Compound  Space group  Case  Functional  Result  experimental value
WMoC  P31m, #157  -  r2SCAN meta-GGA  density 12.97 g/cm³; energy above competing phases 66 meV/atom; cohesive energy 7.13 eV/atom; states at Fermi level 0.58 per eV per atom  -
Zn$_4$B$_6$O$_{12}$Te  I$\bar{4}$3m, #217  -  r2SCAN meta-GGA  energy of formation -2.2 eV/atom  -
GeTa2O6  C2/c  -  r2SCAN meta-GGA  energy of formation -2.7 eV/atom  -
Ag$_3$VSe$_4$  P$\bar{4}$3m, #215  -  r2SCAN meta-GGA  shear modulus 8 GPa; Young's modulus 21 GPa  -
Li$_3$Zn$_2$SbO$_6$  C2/m, #12  -  r²SCAN+U, scaled to measurement  energy of Mn²⁺'s emission from r2SCAN+U 1.52 eV  -
MgSi2B12  Cm  -  r2SCAN meta-GGA  volume 10 Å³/atom  MgSi2B12 (Pnma): volume 9.35 Å³/atom (diffraction)
V$_5$B$_{12}$(0001)  P6/mmm, #191  -  r2SCAN meta-GGA  surface energy 1.4 J/m2  -
VO$_2$F (vanadium dioxyfluoride)  P2$_1$2$_1$2$_1$, #19  (120) face  r²SCAN+rVV10  surface energy 0.5 J/m2  -